Simulation summary

Formula, Space group, Case, Method, Remark, Result, observed
ytterbium silicide YbSi, Cmcm, "neutral O at an interstitial site, 32-site supercell, μ_Si at the Si-rich limit", r2SCAN, -, formation energy E_f -4.76 eV, -
potassium tantalum niobium oxide K₂TaNbO₆, P4/mmm, "neutral Li at an interstitial site, 30-atom host supercell, chemical potentials taken from the elemental phases", PBE, doubtful: it includes the strain energy of another functional's geometry, formation energy E_f -0.13 eV, -
elemental iron, -, "film, in (111) orientation,, ~8 Å thick, outermost Fe replaced by Ag", PW91, -, density of states within about 0.2 eV of the Fermi energy 0.853 states/eV per atom; DOS spin polarization near E_F -1.79 %; maximum atom-resolved spin moment 2.573 μB, -
yttrium scandium aluminum nitride YScAlN₃, P3m1, "(112̄0) slab, film thickness 9.5 Å", HSE06, -, calculated minimum direct band gap 2.138 eV, -
Cd₂PI, P3m1, "(112̄0) slab, film thickness 10.9 Å", PBE, -, calculated minimum direct band gap 1.001 eV, -
Ge₇Si, P3m1, -, PBEsol, -, unit-cell parameter a 3.989 Å; lattice parameter c 13.08 Å, -
intermetallic MnFeCo, Fmm2, "(100) slab, film thickness 5.5 Å", PBEsol, doubtful, magnetic moment 2.13 μB/atom, -
magnesium zinc oxide MgZnO₂, Amm2, "neutral H at an interstitial site, biaxially strained by -0.5% in the (101̄0) plane, supercell of 32 atoms, pure-element chemical potentials", MACE-MPA-0 (machine-learned potential), -, formation energy E_f 1.44 eV, -
Ga3Al2P5, Cm, "(010) surface, 3.8 Å film", HSE06@PBE, -, calculated band-gap energy 2.78 eV, -
SnSSe, C2/m, "free-standing 2D crystal, number of layers: 2", GLLB-SC, -, hole effective mass (harmonic mean over directions) 0.608 mₑ, -
intermetallic Na₆TlBi, R3̄m, "neutral Tl vacancy, 32 atoms per supercell", PBEsol, -, average outward relaxation of the first-neighbor shell around the defect 0.008 Å; max. displacement of host atoms 0.199 Å, -
indium gallium magnesium oxide InGaMgO₄, R3m, "neutral In antisite on the Ga site, 28 atoms per supercell", r2SCAN, -, average outward relaxation of the first-neighbor shell around the defect 0.128 Å; max. displacement of host atoms 0.133 Å, -
tungsten rhenium selenide WReSe₄, Cm, -, r2SCAN, -, calculated band-gap energy 0.00 eV, -
TaAg₂SbO₆, R3̄, -, MACE-MPA-0 (machine-learned potential), doubtful: the cell and its end members may not have kept one structure, AgTaO₃–AgSbO₃ mixing energy (R3̄c endmembers as reference) -6.339 meV atom⁻¹, -
aluminium thiophosphate, P222, "F dopant on a S site (site 2 of 2), 1-in-16 replacement", PBE+D3, doubtful: it includes the strain energy of another functional's geometry, substitution energy E_sub -2.05 eV, -
2H-tungsten(IV) telluride, P6₃/mmc, "free-standing 2D crystal, number of layers: 2", HSE06@PBE, -, calculated band-gap energy 1.34 eV, "WTe2 (1T' monolayer, Pmn21): band gap 0.06 eV (monolayer, film, doped, ARPES)"
SnGeSe2, Pmc21, "sheet, 3 layers", rev-vdW-DF2, -, mean nearest-neighbour (NN) spacing 2.640 Å; thickness between the outermost atoms 14.10 Å; average spacing between adjacent layers 5.635 Å, -
barium indium silicide BaIn₄Si₃, P4/mmm, -, revPBE, -, density of states within about 0.4 eV of the Fermi energy 0.482 states/eV per atom, -
Hf2Zr2CN3, R3m, -, MACE-MPA-0 (machine-learned potential), -, formation energy from the elements -1.61 eV/atom, -
spinel trihafnium tetranitride, -, "neutral native Hf interstitial, 28-site supercell, μ_N at the N-rich limit", PBE, doubtful: it includes the strain energy of another functional's geometry, formation energy E_f 7.82 eV, -
hafnium titanate, P4̄2₁m, "(100) slab, film thickness 7.0 Å", PBE, -, calculated minimum direct band gap 2.756 eV, -
tungsten molybdenum carbide WMoC₂, P6̄m2, "(112̄0) slab, film thickness 7.2 Å", r2SCAN, -, specific surface energy 3.74 J m⁻², -
K2NaAlF6, Fm-3m, "neutral F vacancy, 40-atom cell, from the pure elements", PBE+D3, doubtful: it includes the strain energy of another functional's geometry, formation energy E_f 6.73 eV, -
AgO₄I, I4̄2m, "(100) slab, film thickness 7.8 Å", PBE+D3, doubtful: it includes the strain energy of another functional's geometry, specific surface energy 0.40 J m⁻², -